First-principles data

Task: estimate the the study of doping limits (r2SCAN, against HSE06's band edges) result for CuZnScO3 in R3m, rhombohedral.
Answer: p-type doping limit above the valence-band top -0.01 eV and n-type doping limit below the conduction-band bottom 1.39 eV

Task: estimate the HSE06 result for TiSi15Se16S16 in P1, triclinic.
Answer: calculated band gap 2.75 eV

Task: estimate the r2SCAN result for TaAlC2 in P63/mmc, hexagonal.
Answer: shear modulus 69.6 GPa and Young's modulus 191 GPa

Q: What does HSE06 give for HgZn2Be2S5 in C2, monoclinic?
A: The calculated least direct gap is 3.36 eV.

Q: What does HSE06 give for La7YO12 in C2/c, monoclinic?
A: The volume is 17.8 Å³/atom.

Q: What does r2SCAN+rVV10 give for Si5B11C5P11 in Pmm2?
A: The net moment is 0.00 μB/atom.

Task: estimate the r2SCAN result for NiPt3 in P-1, triclinic.
Answer: volume 14.4 Å³/atom

Task: estimate the r2SCAN+rVV10 result for In3W2O4 in P21/m.
Answer: volume 15.4 Å³/atom

Q: What does r2SCAN give for La3NiAlS7 in P63, hexagonal?
A: The net moment is 0.00 μB/atom.

Q: What does PBE0 give for Ba2Ca(BO3)2 in C2/m?
A: The volume is 13.9 Å³/atom.
When it is measured, the volume is 13.76 Å³/atom (diffraction).

Task: estimate the RPBE result for the (001) surface of Mn3Rh4PdAgIn3 in I-4m2, tetragonal.
Answer: adsorption energy of O by RPBE 1.00 eV, adsorption energy of CO by RPBE -0.77 eV and adsorption energy of O less that of CO by RPBE 1.77 eV

Task: estimate the r2SCAN result for the (100) surface of ZrTiZn4 in F-43m.
Answer: surface energy 1.80 J/m2

Q: What does r2SCAN give for the (100) surface of Ti4C3N in Pm-3m, cubic?
A: The adsorption energy of CO by r2SCAN is -1.00 eV.

Task: estimate the r2SCAN result for Dy4O5S in P2/m, monoclinic.
Answer: density 8.05 g/cm³ and energy above competing phases 76 meV/atom

Task: estimate the G₀W₀@r2SCAN, with the vacuum from r2SCAN result for the (010) surface of ordered Ga0.5Al1.5O3 in Pna21, orthorhombic (remark: about 1.1 eV less on a face of like energy; a learned potential puts a cut that couldn't be used 0.34 J/m² lower).
Answer: ionisation energy by G0W0 at the most stable face 10.10 eV and electron affinity by G0W0 at the most stable face 2.89 eV

Task: estimate the r2SCAN+rVV10 result for Pd3Pb2Te2 in Pmmn, orthorhombic.
Answer: shear modulus 21 GPa and Young's modulus 55 GPa

Task: estimate the r2SCAN result for NaCaCuSiC6 in P3m1, trigonal.
Answer: bulk modulus 88 GPa

Task: estimate the r2SCAN+D4 result for Te2SO7 in Pmn21, orthorhombic.
Answer: net moment 0.00 μB/atom

Task: estimate the r2SCAN+U result for Ca7YCr7SiO32 in I222, orthorhombic.
Answer: energy of formation -2.53 eV/atom

Task: estimate the r2SCAN result for LaGdO3 in Pnma (remark: the magnetic order is undecided).
Answer: net moment 0.00 μB/atom

Q: What does r2SCANh give for PbLa7GaAl7O24 in P1, triclinic?
A: The net moment is 0.00 μB/atom.

Task: estimate the r2SCAN+rVV10 result for Mg3SiPo in R-3m, rhombohedral.
Answer: net moment 0.00 μB/atom

Task: estimate the r2SCAN0 result for NdTaO4 in C2/c, monoclinic.
Answer: volume 13.1 Å³/atom
Experiment gives it a volume of 13.06 Å³/atom (diffraction).

Task: estimate the HSE06 result for Ag3(SO4)4 in P-1, triclinic.
Answer: calculated band gap 1.66 eV